C10H8N2O (P-1): theory against experiment

### Volume
| source | value | notes |
|---|---|---|
| r2SCAN+rVV10 | 9.82 Å³/atom | calculated |
| expt. | 10.71 Å³/atom | 294 K, diffraction |